First-principles data

## CoAlSi [P21/m], Cu substituting for Co, 1 in 12
r2SCAN results
lattice constant a: 4.569 Å
lattice constant b: 3.836 Å
lattice constant c: 4.851 Å
mean distance from the doped site to its 10 nearest neighbours: 2.475 Å
change in volume per atom: 0.384 %

## tetragonal LaCuIrGe2 [I-4m2, tetragonal]
r2SCAN results
lattice constant a: 4.224 Å
lattice constant c: 10.42 Å
density: 9.642 g/cm³
mean distance to the nearest neighbour: 2.630 Å
shortest distance between two atoms: 2.470 Å

## orthorhombic Cr2Se2ClI [Pmm2, orthorhombic]
r²SCAN+rVV10 results
lattice constant a: 3.648 Å
lattice constant b: 5.019 Å
lattice constant c: 7.974 Å

## tetragonal La12In3Al [P4/mmm, tetragonal], Y-for-La substitution (Y_La) (site 3 of 5), on 1 of 24 sublattice sites
r2SCAN results
lattice constant a: 5.022 Å
lattice constant c: 20.35 Å
mean distance from the doped site to its 12 nearest neighbours: 3.562 Å
change in volume per atom: -0.483 %

## Pt3Si [Pnma], Cu substituting for Pt (site 2 of 2), 1 in 24
r2SCAN results
lattice constant a: 5.652 Å
lattice constant b: 7.561 Å
lattice constant c: 5.533 Å
mean distance from the doped site to its 2 nearest neighbours: 2.570 Å
change in volume per atom: -0.397 %

## tetragonal TiFe3Al2 [P4/mmm, tetragonal]
PBEsol results
lattice constant a: 2.884 Å
lattice constant c: 8.544 Å

## cubic V2Pd [Fd-3m, cubic], Co-for-Pd substitution (Co_Pd), on 1 of 8 sublattice sites
r2SCAN results
lattice constant a: 6.872 Å
mean distance from the doped site to its 16 nearest neighbours: 2.857 Å
change in volume per atom: -0.826 %

## VNiGa [P-6m2], Al substituting for Ga, 1 in 12
PBEsol results
lattice constant a: 4.063 Å
lattice constant c: 2.610 Å
mean distance from the doped site to its 11 nearest neighbours: 2.585 Å
change in volume per atom: 0.083 %

## tetragonal FeAl5 [I4/mcm, tetragonal], Hg-for-Al substitution (Hg_Al) (2-fold site), on 1 of 40 sublattice sites
r2SCAN results
lattice constant a: 6.232 Å
lattice constant c: 9.619 Å
mean distance from the doped site to its 2 nearest neighbours: 2.602 Å
change in volume per atom: 0.812 %

## tetragonal nickel germanide (NiGe) [P4/nmm, tetragonal]
r2SCAN results
lattice constant a: 3.302 Å
lattice constant c: 4.761 Å
density: 8.401 g/cm³
mean distance to the nearest neighbour: 2.338 Å
shortest distance between two atoms: 2.338 Å

## tetragonal Sc3PtNi2 [P4/mmm, tetragonal]
r2SCAN results
lattice constant a: 3.204 Å
lattice constant c: 9.539 Å

## hexagonal Y2Fe3Si [P63/mmc, hexagonal]
PBEsol results
lattice constant a: 5.096 Å
lattice constant c: 8.144 Å
density: 6.772 g/cm³
mean distance to the nearest neighbour: 2.657 Å
shortest distance between two atoms: 2.511 Å

## Pd6Cu2B [Fm-3m]
r2SCAN results
lattice constant a: 7.917 Å

## chalcopyrite lithium gallium telluride [I-42d, tetragonal]
PBEsol results
lattice constant a: 6.318 Å
lattice constant c: 11.77 Å
density: 4.693 g/cm³
mean distance to the nearest neighbour: 2.649 Å
mean distance from Ga to its 4 nearest neighbours: 2.623 Å
lab value: a = 6.338, c = 11.701 Å (chalcopyrite, 300 K, powder XRD)

## hexagonal Hf4CrN3 [P63/mmc, hexagonal]
PBEsol results
lattice constant a: 3.152 Å
lattice constant c: 24.37 Å

## hexagonal LaRh6Sn4 [P-6m2, hexagonal], Pb-for-Sn substitution (Pb_Sn) (9-fold site), on 1 of 12 sublattice sites
r2SCAN results
lattice constant a: 7.599 Å
lattice constant c: 4.085 Å
mean distance from the doped site to its 9 nearest neighbours: 2.709 Å
change in volume per atom: 0.657 %